First-principles data

- N7 Sb1 Si6 [P31c, #159]: DD-RSH-CAM calculated electronic band gap from the dielectric-dependent range-separated hybrid DD-RSH-CAM 3.97 eV
- Al1 Ga2 N3 [Imm2, #44]: DD-RSH-CAM calculated electronic band gap from the dielectric-dependent range-separated hybrid DD-RSH-CAM 4.33 eV; vs expt.: Al1 Ga2 N3 (alloy, P63mc): band gap = 4.09 eV (film, photoluminescence peak)
- Al2 Cs1 Sb1 Te2 [P-4m2, #115]: DD-RSH-CAM calculated electronic band gap from the dielectric-dependent range-separated hybrid DD-RSH-CAM 2.08 eV
- F3 Pb1 [Pmn2_1, #31]: DD-RSH-CAM calculated electronic band gap from the dielectric-dependent range-separated hybrid DD-RSH-CAM 4.81 eV
- Fr2O [R-3m]: DD-RSH-CAM calculated electronic band gap from the dielectric-dependent range-separated hybrid DD-RSH-CAM 2.66 eV
- ordered Cs1.5K1.5Ba2TaO6 [C2/m, #12]: DD-RSH-CAM calculated electronic band gap from the dielectric-dependent range-separated hybrid DD-RSH-CAM 5.43 eV
- K2 S1 [Amm2, #38]: DD-RSH-CAM calculated electronic band gap from the dielectric-dependent range-separated hybrid DD-RSH-CAM 4.53 eV
- Mg2CdTe3 [Cmc21]: DD-RSH-CAM calculated electronic band gap from the dielectric-dependent range-separated hybrid DD-RSH-CAM 3.24 eV
- ordered Sr0.5Ca1.5NF [R-3m, #166]: DD-RSH-CAM calculated electronic band gap from the dielectric-dependent range-separated hybrid DD-RSH-CAM 3.62 eV
- Al4 B4 Ba1 O14 Pb1 [P-1, #2]: DD-RSH-CAM calculated electronic band gap from the dielectric-dependent range-separated hybrid DD-RSH-CAM 7.42 eV